{"formula": "In2Ga3AlAs5P", "sg": "P1", "xc": "LDA", "formation energy [eV/atom]": -0.3}
{"formula": "HgZnS2", "sg": "R3m, rhombohedral", "xc": "MACE-MPA-0 (machine-learned potential)", "formation energy [eV/atom]": -0.4}
{"formula": "Mg2CdZnO4", "sg": "P3m1, trigonal", "xc": "SCAN", "remark": "doubtful: it includes the strain energy of another functional's geometry", "formation energy [eV/atom]": -2.1}
{"formula": "La2Zn6Ge3", "sg": "P-62m", "xc": "vdW-DF2", "formation energy [eV/atom]": -0.4}
{"formula": "Sb8Se6Te5S", "case": "sheet", "xc": "LDA", "formation energy [eV/atom]": -0.1}
{"formula": "YTaO4", "sg": "P21", "xc": "r²SCAN+rVV10", "formation energy [eV/atom]": -3.5, "experiment": "YTaO4 (M' monoclinic, P2/c): formation enthalpy = -2067 kJ/mol (powder, 298 K, oxide melt solution calorimetry with literature oxide enthalpies)"}
{"formula": "TaNbWC3", "sg": "Imm2, orthorhombic", "xc": "PET-MAD-S 1.6 (machine-learned potential)", "formation energy [eV/atom]": -0.4}
{"formula": "La2O2Bi2Se3S", "case": "2D slab", "xc": "MACE-MPA-0 (machine-learned potential)", "formation energy [eV/atom]": -1.8}